{"formula": "CuAu", "sg": "Pm-3m", "measured": "CuAu (P4/mmm): volume = 14.39 Å³/atom (diffraction)", "xc": "DFT-r2SCAN", "atomic volume [Å3/atom]": 14.5}
{"formula": "CdZnGeSiAs4", "sg": "I-4", "xc": "DFT (LDA)", "average DOS within approximately ±0.4 eV of the Fermi level [states/eV per atom]": 0.147, "max. Γ phonon freq. (computed cell) [cm^-1]": 386.4, "mixing energy relative to Zn2GeSiAs4 and Cd2GeSiAs4 in the I-42m structure [meV atom⁻¹]": 4.214}
{"formula": "KTaO2", "sg": "P63/mmc", "xc": "DFT-PBEsol", "remark": "doubtful", "ε∞ (isotropic average)": 7.835, "static refractive index n(0) averaged over directions": 2.799}
{"formula": "ordered HgSe0.5Te0.5", "sg": "P3m1", "case": "on the lattice of Cd2SeTe", "xc": "DFT-PBEsol", "lowest optical phonon frequency at Γ (imaginary shown as negative) [cm^-1]": 14.47}